Within HSE03, GaAl2N2As (P3m1, No. 156) is found to have a calculated VBM–CBM gap of 0.00 eV. 1T-Sc2CCl2 was studied in LDA (remark: doubtful: it includes the strain energy of another functional's geometry), where its ΔHf equals -1.72 eV atom⁻¹. Within r2SCAN, HfTi3O8 (Cmmm, No. 65) (+1.5% isotropic strain within the (100) plane) is found to have a cell volume per atom of 11.2 A^3/atom. SiSb (P6_3/mmc, No. 194) was studied in r2SCAN (remark: doubtful: it includes the strain energy of another functional's geometry), where its ΔHf equals 0.36 eV atom⁻¹. Within r2SCAN, In4GaAs5 (Imm2) is found to have an a of 4.256 Å, a length of lattice vector b of 21.30 Å, a unit cell dimension c of 6.020 Å, a density of 5.500 g cm⁻³, an average nearest-neighbor distance ⟨dNN⟩ of 2.569 Å and a shortest Ga–neighbor distance in the first coordination shell of 2.463 Å. C15 ZrFe2 (Fd-3m) (-2.25% uniaxial strain along [110], other dimensions held) was studied in PBEsol, where its density of states within about 0.2 eV of the Fermi energy equals 0.937 states/eV per atom, its spin polarization near EF equals -13.98 %, its largest local magnetic moment (spin contribution) equals 1.689 μ_B and its uniaxial stress (tension positive) equals -6.682 GPa. As measured, unstrained ZrFe2 (Fd-3m) has an ordered moment of 2.11 μB (single crystal, for Fe, 4.2 K, polarized and unpolarized neutron diffraction). Within PET-OMAD-S (machine-learned potential), ScAlP2 (R-3m) is found to have a stiffness matrix element C44 of 48.51 GPa, a Poisson's ratio νH in the Hill approximation of 0.289, a longitudinal sound velocity vl (polycrystalline) of 7.266 km/s, a transverse acoustic velocity vT in polycrystalline form of 3.955 km/s and a Debye characteristic temperature from elastic data of 509.9 K. Within AM05, HfMnGa2 (Cmmm) is found to have a magnetic moment per atom of 0.61 μ_B/atom. NiN2O6 (Pa-3) was studied in PBEsol, where its magnetic moment per atom equals 0.22 μ_B/atom. wurtzite GaN (P6_3mc, No. 186) (+3% biaxial (0001) strain at constant perpendicular cell length) was studied in GLLB-SC, where its CBM effective mass equals 0.17 m_e. As measured, unstrained GaN (wurtzite, P63mc) has an electron mass of 0.2 m_e. Within r2SCAN, Sn5Ge11 (P3m1, No. 156) is found to have an a of 4.202 Å, a unit cell dimension c of 27.76 Å, a density of 5.447 g cm⁻³ and an average nearest-neighbor distance ⟨dNN⟩ of 2.545 Å. rock-salt MgO (-1.5% strain applied along the [110] axis) was studied in HSE06, where its calculated min. direct gap equals 6.252 eV. Measurements on unstrained MgO (Fm-3m) find a band gap of 7.8 eV. Ni6AlBi (Pmm2) was studied in PET-OMat-S (machine-learned potential), where its Voigt–Reuss–Hill shear modulus equals 44.04 GPa and its Young's modulus (Voigt–Reuss–Hill average) equals 120.9 GPa. Au2PbPAs (Amm2, No. 38) was studied in PBE, where its cell volume per atom equals 23.4 A^3/atom. Within rSCAN, L10 PtZn is found to have a calculated VBM–CBM gap of 0.00 eV. GeSi5C6 (P3m1) (on the lattice of SnSi5C6) was studied in PBE, where its CBM effective mass equals 0.31 m_e. Within PBEsol, Pb2FeNbO6 (Fm-3m, No. 225) (non-spin-polarized) (remark: doubtful) is found to have a density of states within about 0.4 eV of the Fermi energy of 0.418 states/eV per atom. Cd2BiPTe6 (P31m, No. 157) was studied in MACE-MPA-0 (machine-learned potential), where its ΔHf equals -0.09 eV atom⁻¹. Within HSEsol, K2BaSi4 (Ima2) (+0.75% biaxial strain in the (001) plane) is found to have a calculated VBM–CBM gap of 1.70 eV. Within AM05, MoWN2 (P4/mmm, No. 123) is found to have a density of states within about 0.2 eV of the Fermi energy of 0.658 states/eV per atom and a ⟨vF⟩ of 5.816 10⁵ m/s. In4Se3S (P3m1, No. 156) was studied in PBE+D3(BJ), where its B0 equals 28 GPa. Within PET-OMat-S (machine-learned potential), BaTeF6 (Fdd2, No. 43) (+2% strain applied along the [010] axis) is found to have a cell volume per atom of 17.5 A^3/atom. When unstrained BaTeF6 (Fdd2) is measured, the volume is 16.11 Å³/atom (diffraction). MnCoNiGe (F-43m, No. 216) was studied in PBEsol, where its density of states within about 0.2 eV of the Fermi energy equals 0.940 states/eV per atom, its ⟨vF⟩ equals 2.879 10⁵ m/s, its spin polarization near EF equals -45.10 % and its largest local magnetic moment (spin contribution) equals 3.231 μ_B. AuFeOS (Cmme, No. 67) (in the AuFeOSe lattice) was studied in r2SCAN, where its magnetic moment per atom equals 0.00 μ_B/atom.